DFT results

According to DFT-r2SCAN, LiPt6Cd (space group P4/mmm) has a volume per atom of 15.2 Å³ per atom.

At the PET-OMat-S+D3(BJ) (machine-learned potential) level, ordered LiCl₀.₇₅Br₀.₂₅ (space group C2/m, No. 12) shows a volume per atom of 16.8 Å³ per atom.

According to MACE-MPA-0 (machine-learned potential), Ca3Mn2O7 (space group Cmcm) (-1.2% biaxial strain in the (001) plane) has a volume per atom of 11.5 Å³ per atom. In the lab, unstrained Ca3Mn2O7 (Cmcm) shows a volume of 11.21 Å³/atom (diffraction).

At the PET-MAD-S 1.6 (machine-learned potential) level, HgCd₂S₂Se (space group P3m1, No. 156) shows a volume per atom of 26.8 Å³ per atom.

According to GFN1-xTB (tight binding), ordered Ga₀.₅Al₀.₅P (space group P3m1, No. 156) has a volume per atom of 21.9 Å³ per atom.

At the rev-vdW-DF2 level, Cr₂OSCl₂ (space group Pmm2, No. 25) shows a volume per atom of 18.1 Å³ per atom.

At the DFT-PBEsol level, ordered Na₀.₅Li₀.₅Se (space group P6₃/mmc, No. 194) shows a volume per atom of 21.5 Å³ per atom.

At the DFT-r2SCAN level, Sr₆Li₂SbAsO₁₂ (space group R3̄, No. 148) shows a volume per atom of 13.6 Å³ per atom.

At the DFT-r2SCAN level, SnCu₂Ag (space group P6̄m2, No. 187) (+0.8% biaxial strain in the (0001) plane) shows a volume per atom of 17.9 Å³ per atom.

According to PET-OMat-S (machine-learned potential), Ge5S3Te2 (space group I4/mmm) has a volume per atom of 23.3 Å³ per atom.

According to PW91, GeSc₂Te₄ (space group I4̄m2, No. 119) has a volume per atom of 29.5 Å³ per atom.

According to PET-OMAD-S (machine-learned potential), Sn₃SeTe₂ (space group P3̄m1, No. 164) (-1.2% biaxial strain in the (0001) plane) has a volume per atom of 29.1 Å³ per atom.

According to DFT (LDA), AlBN2 (space group P3m1) has a volume per atom of 7.6 Å³ per atom.

At the PET-OMat-S (machine-learned potential) level, SnGe2Te3 (space group P-3m1) (+4.5% uniaxial strain along [11-20]) shows a volume per atom of 29.4 Å³ per atom.

According to DFT-PBE, SnZn₅ (space group R32, No. 155) has a volume per atom of 18.7 Å³ per atom.

According to SevenNet-l3i5+D3(BJ) (machine-learned potential), AlLaO₃ (space group I4/mcm, No. 140) has a volume per atom of 10.9 Å³ per atom. In the lab, AlLaO3 (Pm-3m) shows a volume of 11.11 Å³/atom (diffraction).

According to DFT-PBEsol, VN (space group P6₃/mmc, No. 194) (-1% biaxial strain in the (0001) plane) has a volume per atom of 8.2 Å³ per atom. In the lab, unstrained VN (Fm-3m) shows a volume of 8.79 Å³/atom (diffraction).

According to DFT-r2SCAN, Hf₂FeLiO₆ (space group Amm2, No. 38) (remark: not the ground state) has a volume per atom of 13.6 Å³ per atom.

According to MS2, WHfSi₄ (space group F222, No. 22) has a volume per atom of 14.5 Å³ per atom.

According to PET-MAD-S 1.6 (machine-learned potential), Ag₃Li (space group I4/mmm, No. 139) has a volume per atom of 16.6 Å³ per atom.

At the GFN1-xTB (tight binding) level, ordered PbS₀.₂₅Se₀.₇₅ (space group I4/mmm, No. 139) (+2.25% uniaxial strain along [001]) shows a volume per atom of 25.8 Å³ per atom.

At the MACE-MPA-0 (machine-learned potential) level, SnZrSr₂O₆ (space group Fm3̄m, No. 225) shows a volume per atom of 14.3 Å³ per atom.

According to SevenNet-0 (machine-learned potential), VNbTaN₃ (space group P3m1, No. 156) (+3.6% biaxial strain in the (0001) plane) has a volume per atom of 11.1 Å³ per atom.

According to MACE-MPA-0 (machine-learned potential), AuAgMg2 (space group Fm-3m) has a volume per atom of 18.1 Å³ per atom.

According to vdW-DF-cx, ordered Sn₀.₂₅Ge₀.₇₅ (space group P3m1, No. 156) (+1% biaxial strain in the (11-20) plane) has a volume per atom of 27.1 Å³ per atom.

According to PET-OMAD-S (machine-learned potential), ordered Ta₀.₅Nb₀.₅C (space group P6̄, No. 174) (-3% biaxial strain in the (10-10) plane) has a volume per atom of 11.6 Å³ per atom.

According to DFT-r2SCAN, Ni₆WTa (space group P6̄m2, No. 187) has a volume per atom of 11.8 Å³ per atom.

At the r²SCAN+rVV10 level, LiF (space group I4/mmm, No. 139) shows a volume per atom of 9.8 Å³ per atom. Experiment gives LiF (Fm-3m) a volume of 8.17 Å³/atom (diffraction).

At the PET-OMAD-S (machine-learned potential) level, TiSn3S4Se4 (space group Cm) (+1.5% uniaxial strain along [100]) shows a volume per atom of 23.9 Å³ per atom.

According to DFT-PBEsol, cubic perovskite TiCaO₃ has a volume per atom of 11.3 Å³ per atom. In the lab, TiCaO3 (Pnma) shows a volume of 11.18 Å³/atom (diffraction).

At the PBE+D3(BJ) level, SeS (space group P1) (P1 order with 33% unlike pairs) shows a volume per atom of 23.7 Å³ per atom.

At the DFT-PBE level, In₄SbBi₃ (space group P4mm, No. 99) shows a volume per atom of 30.6 Å³ per atom.